Formula & Symmetry & Case & Method & Remark & Result & experiment \\
\hline
orthorhombic intermetallic YNiGa$_2$ & Cmcm, no. 63 & - & DFT-r2SCAN & - & a-axis resistivity at room temperature 16 uOhm cm; resistivity ρ$_b$ at room temperature 27 uOhm cm; ρ$_c$(300 K) 34 uOhm cm & - \\
MnI2 & P-3m1 & - & r²SCAN+U+rVV10 & - & net magnetic moment μ 0.00 μB per atom & - \\
monoclinic silver gallium telluride AgGaTe$_2$ & P2$_1$/c, no. 14 & - & r²SCAN and r²SCAN+rVV10 & - & optical dielectric constant 10.2; ionic permittivity 2.49; optical refractive index 3.19; n$_{max}$ − n$_{min}$ 0.311; below-bandgap Fresnel reflectance 0.273; electronic polarizability 21.1 Å³ per formula unit & AgGaTe2 (I-42d): electronic permittivity 11 (along c, 300 K), size of the birefringence 0.038 (at 1300 nm); AgGaTe2 (chalcopyrite, I-42d): refractive index 3.3 \\
cubic ordered ZnSe$_{0.25}$S$_{0.75}$ & P$\bar{4}$3m, no. 215 & Se 3d5/2 core level & DFT-HSE06 & - & electron binding energy with the valence band edge E$_v$ taken as zero 52.33 eV & - \\
triclinic ordered Ge$_{0.3125}$Si$_{0.6875}$ & P1, no. 1 & - & HSE06 with spin–orbit coupling & - & S (undoped, 600 K) -128 μV/K; S (undoped, 900 K) -38 μV/K & - \\
orthorhombic ordered W$_{0.75}$Mo$_{0.25}$ & Immm, no. 71 & - & DFT-r2SCAN & - & Δa/a (%) per 1% ΔV/V 0.34; percent change in lattice parameter b per 1% change in volume 0.33; relative change in cell parameter c (%) for a relative volume change of 1% 0.33 & - \\
rhombohedral ordered ZnTe$_{0.2}$Se$_{0.8}$ & R3m, no. 160 & - & HSE06 with spin–orbit coupling & - & Seebeck tensor component S$_{aa}$ at 600 K without doping -258 μV/K; Seebeck tensor component S$_{aa}$ at 900 K without doping -203 μV/K; thermoelectric power of the undoped crystal parallel to the c axis at 600 K -1094 μV/K; thermoelectric power of the undoped crystal parallel to the c axis at 900 K -778 μV/K & - \\
chalcopyrite-type ZnSnP$_2$ & - & - & DFT-r2SCAN & - & Fröhlich α for holes 0.20; Fröhlich coupling constant α$_e$ 0.096 & - \\
melilite-type Ba$_2$MnSi$_2$O$_7$ & - & - & r²SCAN+U and HSE06 & - & highest polar LO phonon frequency 1049 cm^-1 & - \\
tetragonal silver scandium chromium oxide AgScCr$_2$O$_8$ & I$\bar{4}$m2, no. 119 & - & r²SCAN with spin–orbit coupling & The undoped crystal's own electrons and holes change the coefficient by 10 μV/K or more up to 10¹⁸ per cm³ at 600 K and up to 10¹⁹ at 900 K, and the second set's often at heavier doping and lower temperature too. Those values, of which some even have their sign reversed, hang on the gap, and on giving electrons and holes the same relaxation time. r2SCAN usually makes a gap too narrow. HSE06 gives these bands a gap of 1.73 eV & intrinsic carrier conc. (T = 600 K) 1.1e+17 cm^-3; intrinsic carrier conc. (T = 900 K) 3.3e+18 cm^-3 & - \\
beta-MgCl2 & P-3m1 & at 600 K & r²SCAN+rVV10 & - & size of cubic forces relative to harmonic forces in per cent for classical thermal motion 28; four-phonon share of heat-carrying phonon scattering in per cent 15; percentage of κ$_{lat}$ carried by phonon coherences 5 & - \\
monoclinic ordered In$_{1.75}$Ga$_{0.25}$O$_3$ & C2/c, no. 15 & - & DFT-r2SCAN & - & static dielectric constant 10.9 & - \\
orthorhombic zinc iron chromium oxide ZnFeCrO$_4$ & Imma, no. 74 & - & r²SCAN+U & - & average on-site force constant of Zn 163 N/m; average on-site force constant of Fe 248 N/m; average on-site force constant of Cr 363 N/m; average on-site force constant of O 220 N/m & - \\
monoclinic cadmium zinc selenide CdZn$_2$Se$_3$ & Cc, no. 9 & - & r²SCAN+rVV10 & - & highest phonon frequency ω$_{max}$ 243 cm^-1; ω$_{LO}$,max at Γ 243 cm^-1; average phonon frequency ⟨ω⟩ 145 cm^-1; T$_D$ derived from the average phonon frequency 278 K; largest phonon DOS gap 0 cm^-1; vibrational zero-point energy 26.9 meV atom⁻¹ & - \\
monoclinic TlVO$_2$(SO$_4$)·3H$_2$O & P2$_1$, no. 4 & CB electrons & HSE06 with spin–orbit coupling & - & Seebeck coefficient α for a doping density of 1e+18/cm³ at 900 K -797 μV/K; Seebeck coefficient α for a doping density of 1e+19/cm³ at 900 K -598 μV/K; Seebeck coefficient α for a doping density of 1e+20/cm³ at 900 K -400 μV/K; Seebeck coefficient α for a doping density of 1e+21/cm³ at 900 K -196 μV/K & - \\
orthorhombic neodymium iridium boride NdIr$_2$B$_2$ & Fddd, no. 70 & - & DFT-r2SCAN & - & axial thermal expansivity (1/a)(da/dT) at room temperature 10.2 10⁻⁶/K; coefficient of linear thermal expansion (CLTE) parallel to b at room temperature 4.4 10⁻⁶/K; coefficient of thermal expansion (CTE) in the c direction at room temperature 2.9 10⁻⁶/K & - \\
clinopyroxene CaMgGe$_2$O$_6$ & - & hole-type charge carriers & HSE06 with spin–orbit coupling & - & maximum power factor per unit relaxation time (PF/τ) at room temperature 13 ×10¹⁰ W/(m K² s); maximum power factor per unit relaxation time (PF/τ) at 600 K 23 ×10¹⁰ W/(m K² s); maximum power factor per unit relaxation time (PF/τ) at 900 K 24 ×10¹⁰ W/(m K² s) & - \\
InGeSe & R-3m & at 300 K & r²SCAN+rVV10 & - & phonon thermal conductivity in the a direction inside one 100 nm grain 8.2 W m-1 K-1; grain-interior phonon thermal conductivity parallel to b at 100 nm grain size 8.2 W m-1 K-1; intragranular κ$_{lat}$ along the c axis (grain size 100 nm) 0.86 W m-1 K-1 & - \\
Cu2O & Pn-3m & holes & r²SCAN with spin–orbit coupling & The undoped crystal's own electrons and holes change the coefficient by 10 μV/K or more up to 10¹⁸ per cm³ at 600 K and up to 10¹⁹ at 900 K, and the second set's often at heavier doping and lower temperature too. Those values, of which some even have their sign reversed, hang on the gap, and on giving electrons and holes the same relaxation time. r2SCAN usually makes a gap too narrow. HSE06 gives these bands a gap of 1.92 eV & maximum power factor per unit relaxation time (PF/τ) at room temperature 15 ×10¹⁰ W/(m K² s); maximum power factor per unit relaxation time (PF/τ) at 600 K 39 ×10¹⁰ W/(m K² s); maximum power factor per unit relaxation time (PF/τ) at 900 K 58 ×10¹⁰ W/(m K² s) & - \\
orthorhombic SrPbGeO$_4$ & P2$_1$2$_1$2$_1$, no. 19 & - & DFT-r2SCAN & - & highest phonon frequency ω$_{max}$ 799 cm^-1; ω$_{LO}$,max at Γ 799 cm^-1; average phonon frequency ⟨ω⟩ 305 cm^-1; T$_D$ derived from the average phonon frequency 584 K; largest phonon DOS gap 206 cm^-1; vibrational zero-point energy 56.7 meV atom⁻¹ & - \\
monoclinic Sb$_2$F$_7$ & P2$_1$/m, no. 11 & - & r²SCAN+rVV10 & - & formation enthalpy -2.52 eV per atom & - \\
rhombohedral magnesium sulfide MgS & R3m, no. 160 & for T = 600 K & DFT-r2SCAN & - & frequency at which the normalised accumulated lattice thermal conductivity reaches 50% 91 cm^-1; frequency at which the normalised accumulated lattice thermal conductivity reaches 90% 175 cm^-1 & - \\
monoclinic ordered MgTe$_{0.5}$Se$_{0.5}$ & Cm, no. 8 & - & r²SCAN+rVV10 & - & mass-specific isochoric heat capacity at 298 K 0.363 J/(g K) & - \\
rhombohedral lithium tantalum niobium oxide Li$_2$TaNbO$_6$ & R3, no. 146 & - & DFT-r2SCAN & signs depend on the cell's orientation & piezoelectric stress coefficient e$_{11}$ -0.05 C/m2; piezoelectric stress coefficient e$_{14}$ 0.06 C/m2; piezoelectric stress coefficient e$_{15}$ 3.52 C/m2; piezoelectric stress coefficient e$_{22}$ 2.42 C/m2; piezoelectric stress coefficient e$_{31}$ 0.29 C/m2; piezoelectric stress coefficient e$_{33}$ 1.80 C/m2 & - \\
triclinic barium strontium copper fluoride BaSr$_2$CuF$_8$ & P$\bar{1}$, no. 2 & - & DFT-r2SCAN & - & highest phonon frequency ω$_{max}$ 527 cm^-1; ω$_{LO}$,max at Γ 527 cm^-1; average phonon frequency ⟨ω⟩ 218 cm^-1; T$_D$ derived from the average phonon frequency 417 K; largest phonon DOS gap 22 cm^-1; vibrational zero-point energy 40.5 meV atom⁻¹ & - \\
monoclinic Sr$_2$As$_2$O$_7$ & C2/m, no. 12 & - & DFT-r2SCAN & has imaginary modes & largest imaginary phonon frequency -86 cm^-1; highest phonon frequency ω$_{max}$ 944 cm^-1; ω$_{LO}$,max at Γ 944 cm^-1 & - \\
vaterite-type ErBO$_3$ & C2/c, no. 15 & - & DFT-r2SCAN & - & optical dielectric constant 3.33; ionic permittivity 8.33; optical refractive index 1.82; n$_{max}$ − n$_{min}$ 0.016; below-bandgap Fresnel reflectance 0.085; electronic polarizability 5.52 Å³ per formula unit & ErBO3 (phase not stated): refractive index 1.816 (at 589 nm, middle principal value) \\
NiSO4 & Pmn21 & - & r²SCAN+U & - & rms vibrational amplitude of O in the a direction at 298 K 0.087 Å; b-axis RMS displacement of O at 298 K 0.084 Å; 298 K rms displacement ⟨u_c²⟩^(1/2) of oxygen atoms 0.083 Å & - \\
hexagonal intermetallic Hf$_4$Al$_3$ & P6/mmm, no. 191 & - & DFT-r2SCAN & - & T$_c$ (μ* = 0.10) 0.00 K; T$_c$ (μ* = 0.16) 0.00 K & - \\
monoclinic iron titanium oxide FeTiO$_3$ & Cc, no. 9 & - & r²SCAN+U and HSE06 & signs depend on the cell's orientation & piezoelectric strain constant d11 11.2 pC/N; piezoelectric strain constant d12 -8.8 pC/N; piezoelectric strain constant d13 -0.8 pC/N; piezoelectric strain constant d15 42.0 pC/N; piezoelectric strain constant d24 38.4 pC/N; piezoelectric strain constant d26 -12.7 pC/N & - \\
monoclinic ordered W$_{0.5}$Mo$_{0.5}$O$_3$ & P2$_1$/c, no. 14 & - & DFT-r2SCAN & has imaginary modes & largest imaginary phonon frequency -353 cm^-1; highest phonon frequency ω$_{max}$ 1030 cm^-1 & - \\
YRh3Si2 & P6/mmm & - & r²SCAN with spin–orbit coupling & The undoped crystal's own electrons and holes change the coefficient by 10 μV/K or more up to 10²¹ per cm³ at 300 K, up to 10²¹ at 600 K and up to 10²¹ at 900 K, and the second set's often at heavier doping and lower temperature too. Those values, of which some even have their sign reversed, hang on the overlap, and on giving electrons and holes the same relaxation time. HSE06 gives these bands no gap & conductivity-to-relaxation-time ratio (undoped, a direction, 300 K) 170 ×10¹⁸ per Ω m s; conductivity-to-relaxation-time ratio (undoped, a direction, 600 K) 170 ×10¹⁸ per Ω m s; conductivity-to-relaxation-time ratio (undoped, a direction, 900 K) 170 ×10¹⁸ per Ω m s; σ$_c$/τ (undoped, 300 K) 1200 ×10¹⁸ per Ω m s; σ$_c$/τ (undoped, 600 K) 1300 ×10¹⁸ per Ω m s; σ$_c$/τ (undoped, 900 K) 1300 ×10¹⁸ per Ω m s & - \\